DFT results

ordered W0.5Mo0.5Co3 (P-6m2, No. 187), +3% uniaxial strain along [11-20]; DFT (LDA); magnetic moment per atom: 0.15 Bohr magnetons per atom
TiW2 (I4/mmm, No. 139); DFT-PBEsol; DOS near E_F (about ±0.2 eV): 0.940 states/eV per atom; mean Fermi speed: 4.453 10⁵ m/s; direction-averaged Drude plasma frequency: 6.412 eV; ħω_p,ab: 7.129 eV; bare c-axis plasma frequency ω_p,c: 4.661 eV; direction-averaged ρλ: 6.613 10⁻¹⁶ Ω m²
Hg3CdSeTe3 (P4/mmm, No. 123); MACE-MPA-0 (machine-learned potential); atomic volume: 28.3 Å3/atom
PdAu3Sb (P2/m, No. 10); DFT-PBEsol; DOS near E_F (about ±0.2 eV): 0.434 states/eV per atom
MoTiNa2O6 (Pmm2, No. 25); DFT-PBE; ρ: 3.875 g cm⁻³; nearest-neighbor distance averaged over all atoms: 1.944 Å; lattice constant a: 3.831 Å; cell length b: 7.720 Å; c: 4.141 Å; average distance from the Na site to its first coordination shell: 2.395 Å
Cu3CSe (Pmmm, No. 47), +0.5% uniaxial strain along [100]; SevenNet-l3i5 (machine-learned potential); total energy per atom referenced to zero strain: 0.116 meV per atom; σ (uniaxial, tension positive): 0.520 GPa
rubidium aluminate (Fd-3m, No. 227), on the lattice of CsAlO2; DFT-PBEsol; Voigt–Reuss–Hill shear modulus: 40.72 GPa; Young's modulus (Voigt–Reuss–Hill average): 105.4 GPa; elastic constant C11: 108.6 GPa; elastic constant C12: 73.51 GPa; elastic constant C44: 70.71 GPa
BST50 (R3m, No. 160); DFT (LDA); atomic volume: 11.9 Å3/atom
AlNbAs2Cl2 (P2/m); r2SCAN+D3(BJ); calculated bandgap energy: 0.00 eV
Heusler AlMn2V (Fm-3m, No. 225); WC (remark: doubtful); magnetic moment per atom: 0.49 Bohr magnetons per atom [observed: saturation moment per atom 0.485 μB (L21, 5 K)]
Mo6C5 (C2/m, No. 12), +1.6% biaxial strain in the (001) plane; DFT-PBE; DOS near E_F (about ±0.4 eV): 0.606 states/eV per atom; total energy per atom referenced to zero strain: 5.559 meV per atom; direction-averaged in-plane stress σ_ip (positive for tension): 4.676 GPa
tin monoxide, 2D sheet; DFT-PBE; lattice constant a: 3.843 Å; nearest-neighbor distance averaged over all atoms: 2.254 Å; thickness between the outermost atoms: 2.358 Å
GeSc4Te7 (P-3m1, No. 164); rVV10; CBM effective mass: 0.69 m_e
Ni2FeMn (Pmmm, No. 47), +2.4% biaxial strain in the (001) plane; DFT-PBEsol (remark: not the ground state); longest center-to-vertex distance in the Fe coordination polyhedron: 2.517 Å; strain perpendicular to the (001) plane: -0.886 %
CsCl-type AgLi; DFT-PBEsol; Hill-averaged Poisson ratio: 0.366
wurtzite cadmium sulfide, +2.4% biaxial strain in the (11-20) plane; DFT-PBEsol (remark: doubtful); static ε_r: 10.1 [observed: unstrained CdS (hexagonal, P63mc): static permittivity 8.9 (single crystal)]
NbMoSe3Te, sheet; DFT-PBEsol; DOS near E_F (about ±0.2 eV): 0.739 states/eV per atom
Sn8CuAg (C222, No. 21); MACE-MPA-0 (machine-learned potential); lowest ω_opt(Γ) (< 0 if imaginary): 15.52 cm-1
Ni2PAsSe6 (Cm, No. 8); rev-vdW-DF2; DOS near E_F (about ±0.2 eV): 0.710 states/eV per atom
BaSe (Fm-3m), on the lattice of BaTe; DFT-PBEsol; Voigt–Reuss–Hill shear modulus: 14.97 GPa; Young's modulus (Voigt–Reuss–Hill average): 34.50 GPa; elastic constant C11: 33.71 GPa; elastic constant C12: 7.97 GPa; elastic constant C44: 16.55 GPa
ordered Cu2Sb0.5As0.5 (P4mm, No. 99); DFT (LDA); DOS near E_F (about ±0.2 eV): 0.320 states/eV per atom
NbCoO4 (Cmmm, No. 65), at 10 GPa; WC; DOS near E_F (about ±0.2 eV): 0.324 states/eV per atom
Bi2S2Te (I4_1md, No. 109); DFT (LDA) (remark: doubtful: it includes the strain energy of another functional's geometry); formation energy per atom: -0.10 eV atom⁻¹
zinc chloride (Pnnm, No. 58); PET-MAD-S 1.6 (machine-learned potential); atomic volume: 20.9 Å3/atom [observed: ZnCl2 (P21/c): volume 25.10 Å³/atom (diffraction)]